Q: What does mBEEF give for neutral nitrogen in an interstitial position in tetragonal CaPt₂O₄ (P4₂/mmc, no. 131) (28-atom cell)?
A: The average DOS within approximately ±0.4 eV of the Fermi level is 0.387 states/eV per atom.

Q: What does r2SCAN+rVV10 give for a palladium substitutional on ruthenium in trigonal Ru₂Co (P3̄m1, no. 164) (1 in 18)?
A: The average DOS within approximately ±0.4 eV of the Fermi level is 1.123 states/eV per atom, the near-EF spin polarization is -16.13 % and the max. atomic spin moment ms is 2.005 μB.

Task: estimate the r²SCAN result for a neutral Sb vacancy (site 1 of 2) in Sr8Sb5S (I-4) (28-atom cell) (remark: doubtful: the average over energy may be far from the value at the Fermi level itself, and can even change the other way).
Answer: average DOS within approximately ±0.4 eV of the Fermi level 0.102 states/eV per atom

Q: What does PBEsol give for rhombohedral Co₃Ga₃Ge (R3̄m, no. 166)?
A: The average DOS within approximately ±0.4 eV of the Fermi level is 0.607 states/eV per atom, the near-EF spin polarization is -7.21 % and the max. atomic spin moment ms is 0.354 μB.

Task: estimate the r²SCAN result for trigonal ZrTi₂Re₈Al (P3m1, no. 156).
Answer: average DOS within approximately ±0.4 eV of the Fermi level 0.740 states/eV per atom and formation energy referenced to the P3m1 phases of Ti₃Re₈Al and Zr₃Re₈Al -2.857 meV per atom

Q: What does PBEsol give for Mn3ReO6 (P21/c) (remark: not the ground state; doubtful)?
A: The average DOS within approximately ±0.4 eV of the Fermi level is 0.478 states/eV per atom, the near-EF spin polarization is -6.76 %, the Voigt–Reuss–Hill shear modulus is 55.75 GPa, the aggregate Young's modulus Y (VRH) is 151.7 GPa, the max. atomic spin moment ms is 3.994 μB and the ν (Hill average) is 0.360.
As measured, Mn3ReO6 (P21/c) has an ordered moment of 4.5 μB (for Mn, 10 K, powder neutron diffraction).

Q: What does LDA give for a neutral missing zinc atom (site 1 of 4) in monoclinic Zr₃PdZn₈ (Cm, no. 8) (36-atom cell)?
A: The average DOS within approximately ±0.4 eV of the Fermi level is 0.620 states/eV per atom.

Q: What does MS-PBEl give for a germanium substitutional on aluminum (8-fold site) in monoclinic Ca₃Ag₂Al₉ (C2/m, no. 12) (1 in 18)?
A: The average DOS within approximately ±0.4 eV of the Fermi level is 0.311 states/eV per atom.